Simulation summary

Within GFN1-xTB (tight binding), TiSi3C4 (P3m1) (-1.5% uniaxial strain along [11-20]) is found to have a volume of 11.2 Å³/atom.
Al3GaO6 (Cm) (biaxially strained by +4.5% in the (010) plane) was studied in PBE, where its volume equals 10.7 Å³/atom.
Within PBEsol, Fe4GaAlB4 (Cmmm) is found to have a net magnetic moment of 0.49 μB/atom.
Within HSE06@PBE, InGaSe2 (R3m) (biaxially strained by +1% in the (0001) plane) is found to have a calculated smallest direct gap of 0.690 eV.
As measured, ZrO2 (Fm-3m) has a band gap of 5.8 eV (cubic fluorite, indirect). cubic ZrO2 (Fm-3m) was studied in HSE06@PBE, where its calculated band gap equals 5.42 eV.
Within PBE, HfZrGe2O8 (C222) is found to have a mean electron effective mass of 0.56 m_e.
Within PBE0@PBE, MoTe4Br (P-1) is found to have a calculated smallest direct gap of 1.853 eV.
Pt2Pd3RuSi3 (Pm) (-1.5% uniaxial strain along [100]) was studied in PBEsol, where its volume equals 14.1 Å³/atom.
Cs2MnCoI6 (P-3m1) was studied in PET-OMat-S (machine-learned potential), where its elastic constant C44 equals 1.00 GPa and its Poisson's ratio (Hill average) equals 0.348.
HfTiSi2O8 (Immm) was studied in PBEsol+U, where its volume equals 9.7 Å³/atom.
Within PBEsol, Heusler TiCo2Sn (Fm-3m) (+2% uniaxial strain along [110], other dimensions held) (remark: doubtful) is found to have a density of states within about 0.2 eV of the Fermi level of 0.397 states/eV per atom and a spin polarisation near the Fermi level of 41.59 %.
SiGe (P63/mmc) was studied in r²SCAN+rVV10, where its volume equals 17.8 Å³/atom.
NiAg (R-3m) (+1% uniaxial strain along [0001]) was studied in PBEsol, where its volume equals 13.6 Å³/atom.
Within PBE, Ga2AlAsSb2 (Imm2) is found to have a formation energy of -0.23 eV/atom.
Ni4B3 (C2/c) (+3% biaxial strain in the (100) plane, other dimensions held) was studied in PBE, where its mean distance to the nearest neighbour equals 2.020 Å, its shortest distance from B to its first shell of neighbours equals 1.884 Å and its longest distance from B to its first shell of neighbours equals 2.163 Å.
InGa2P3 (Imm2) was studied in PBEsol, where its volume equals 21.7 Å³/atom.
Mo3Fe3Ge2 (Pmmm) (-4.5% strain along [100], no Poisson relaxation) was studied in PBE, where its mean distance to the nearest neighbour equals 2.564 Å, its shortest distance from Mo to its first shell of neighbours equals 2.540 Å and its longest distance from Mo to its first shell of neighbours equals 2.925 Å.
As measured, unstrained Cu3SbS4 (I-42m) has a volume of 19.55 Å³/atom (diffraction). famatinite Cu3SbS4 (biaxially strained by +3% in the (100) plane) was studied in PBEsol, where its volume equals 19.4 Å³/atom.
Sn2CSi5 (Cmm2) was studied in PBE0 (remark: doubtful: the k-points may have missed a band edge, or a crossing of bands), where its calculated smallest direct gap equals 0.416 eV.
NaTiNBr (R3m) (biaxially strained by +3% in the (0001) plane) was studied in SCAN, where its net magnetic moment equals 0.25 μB/atom.
Within PBE+U, Cr3Co4CuO12 (Im-3) is found to have a formation energy of -1.34 eV/atom.
Within PBE, La2Co3 (Cmce) (biaxially strained by -1% in the (001) plane) is found to have a calculated band gap of 0.00 eV.
Within LDA, WSn2ReS8 (P3m1) is found to have a density of states within about 0.4 eV of the Fermi level of 0.237 states/eV per atom.
MnNBr (P-6m2) (at 4 GPa) was studied in LDA (remark: not the ground state), where its net magnetic moment equals 1.33 μB/atom.
Within r2SCAN, AlGa4As5 (I-4) is found to have a longitudinal speed of sound in a polycrystal of 5.242 km/s, a transverse speed of sound in a polycrystal of 3.081 km/s and an elastic Debye temperature of 358.6 K.
Within PET-MAD-S 1.6 (machine-learned potential), GeSi5N8 (I-4) (-1% strain applied along the [110] axis) is found to have a volume of 9.8 Å³/atom.
Within LDA, Cu2Sb3Sn (Amm2) (at p = 1.5 GPa) is found to have a volume of 21.1 Å³/atom.
NaScHf2O6 (I-42m) (at p = 4 GPa) was studied in optB86b-vdW, where its hole mass (harmonic mean over directions) equals 1.237 m_e.
Within HSE06, 4H-GeC (biaxially strained by -2% in the (0001) plane) is found to have a calculated band gap of 3.04 eV.
LuFe3B4O12 (R32) was studied in PBE+U, where its lattice constant a equals 9.588 Å and its lattice constant c equals 7.618 Å.
Within PBE, Si2CGe (Pmn21) (biaxially strained by -0.75% in the (001) plane) is found to have a volume of 15.0 Å³/atom.
InGaAlSb3 (P3m1) (+0.5% biaxial strain in the (0001) plane) was studied in PBE, where its strain normal to the (0001) plane equals -0.255 %.